DFT results

ordered InP₀.₅Sb₀.₅ (space group P4̄m2) by r2SCAN meta-GGA -> lattice constant a 4.399 Å, c 6.247 Å, ρ_calc 5.253 g/cc, mean nearest-neighbour (NN) spacing 2.656 Å
Ti₂HF (space group P4̄m2) by GGA-PBEsol -> V/N 11.0 Å^3/atom
CuAgCl₂ (space group P4̄m2) by GLLB-SC -> calculated energy band gap 2.21 eV
Pb₂SbI (space group P4/mmm) by PET-MAD-S 1.6 (machine-learned potential) -> formation energy per atom -0.21 eV atom⁻¹
In₂GaScN₄ (space group I4̄), biaxially strained by +1.6% in the (100) plane by GGA-PBEsol -> V/N 14.2 Å^3/atom
L12 Mg₃Sn by revPBE -> D(E) averaged from about 0.2 eV below to about 0.2 eV above EF 0.412 states/eV per atom
Hf₂SnTiO₈ (space group I4̄2m) by GGA-PBEsol -> formation energy per atom -2.96 eV atom⁻¹
Zr3Nb3C4 (space group P3m1), at 5 GPa by r2SCAN meta-GGA (remark: doubtful) -> c 15.73 Å
Ti₂Al₃C₄ (space group P6₃/mmc) by PET-MAD-S 1.6 (machine-learned potential) -> stiffness matrix element C44 160.4 GPa, VRH Poisson's ratio 0.174, longitudinal wave speed cL in a polycrystal 9.774 km s⁻¹, speed of sound (shear waves, polycrystal) 6.139 km s⁻¹, θD from elastic constants 910.9 K
ordered Hf₀.₅Ti₀.₅Ge (space group Cmmm), biaxially strained by +0.75% in the (100) plane by GGA-PBEsol -> lattice constant a 3.774 Å, unit cell dimension b 4.799 Å, c 7.530 Å, ρ_calc 9.050 g/cc, mean nearest-neighbour (NN) spacing 2.635 Å, shortest Hf nearest-neighbour distance 2.729 Å
Cd₄GeSiO₈ (space group P3m1) by SevenNet-l3i5 (machine-learned potential) -> V/N 14.2 Å^3/atom
In2Ga5AlP8 (space group P3m1), +2% uniaxial strain along [1-100] by PET-OMAD-S (machine-learned potential) -> V/N 21.7 Å^3/atom
B2 TiFe by GGA-PBEsol -> V/N 12.4 Å^3/atom [measured: volume 13.18 Å³/atom (diffraction)]
AuHgPbAs₂ (space group Cm), constrained to the AuHgPbP₂ lattice by GGA-PBEsol -> calculated energy band gap 0.00 eV
BaCaTi₂O₆ (space group P4/mmm) by RPBE -> calculated lowest direct band-gap energy E_dir 2.048 eV
fcc In by DFT-LDA -> D(E) averaged from about 0.2 eV below to about 0.2 eV above EF 0.457 states/eV per atom, mean Fermi speed 14.61 10⁵ m/s, stiffness matrix element C11 47.35 GPa, stiffness matrix element C12 48.97 GPa, stiffness matrix element C44 9.70 GPa
MnFeSb₂O₆ (space group Cm) by PBEsol+U -> D(E) averaged from about 0.2 eV below to about 0.2 eV above EF 0.180 states/eV per atom, electron spin polarization in an energy window around EF -21.96 %, max. atomic spin moment ms 4.335 Bohr magnetons
YTaTe₄ (space group P6̄m2), external pressure of 1.5 GPa by MACE-MPA-0 (machine-learned potential) -> V/N 30.0 Å^3/atom
InS, two-dimensional (2D) nanosheet by PET-OMAD-S+D3(BJ) (machine-learned potential) (remark: without LO-TO splitting) -> highest optical phonon frequency at Γ 296 cm^-1
SrLaGaO₄ (space group I4mm), (110) biaxial strain, ε∥ = +1.5%, ε⊥ = 0 by GGA-PBEsol (remark: doubtful) -> hole effective mass (harmonic mean over directions) 2.477 m_0
Li₂TaSbO₆ (space group R3) by vdW-DF (remark: doubtful: it includes the strain energy of another functional's geometry) -> formation energy per atom -2.23 eV atom⁻¹
ordered Sc₀.₇₅Al₀.₂₅N (space group Pmmm), biaxially strained by +1.5% in the (100) plane by GW (G0W0@PBEsol) -> calculated lowest direct band-gap energy E_dir 1.315 eV
PdNi₇Si₈ (space group Pm) by MACE-MPA-0 (machine-learned potential) -> lowest zone-center optical phonon frequency (negative if imaginary) 106.4 cm^-1
ZrSn3S8 (space group R-3m), +1.5% biaxial strain in the (0001) plane, other dimensions held by GGA-PBE -> effective mass of electrons 0.17 m_0
ScSnSbTe4, sheet by GGA-PBEsol (remark: doubtful) -> electron affinity (EA) 3.83 eV
SrCaZr₂O₆ (space group Cmmm) by GGA-PBE -> bulk modulus 146 GPa
In₂Sb₂STe₅, two-dimensional (2D) nanosheet by HSE06@PBE -> calculated lowest direct band-gap energy E_dir 1.129 eV
zinc-blende Si₀.₅Ge₀.₅, biaxially strained by +1.6% in the (001) plane by optB88-vdW -> V/N 22.6 Å^3/atom
CdHfO₃ (space group R32) by SevenNet-l3i5 (machine-learned potential) -> V/N 13.5 Å^3/atom
Hf₂ZrTiO₈ (space group P2), uniaxial [001] strain of -0.8% by GGA-PBEsol -> energy relative to the unstrained structure 0.228 meV/atom, stress along the uniaxial loading direction (positive for tension) -0.707 GPa
Na3As-type Rb₃As, biaxially strained by -1% in the (0001) plane by GGA-PBE -> lattice strain Δd/d0 of the (0001) planes 0.365 %
Sc₂Ge₂Te₅ (space group P3̄m1), ordered P3̄m1 structure with 43% unlike-atom pairs by PET-OMAD-S (machine-learned potential) (remark: doubtful: it includes the strain energy of another functional's geometry) -> relative energy taking the P3̄m1 atomic ordering with 29% unlike-species pairs as zero 1.546 meV/atom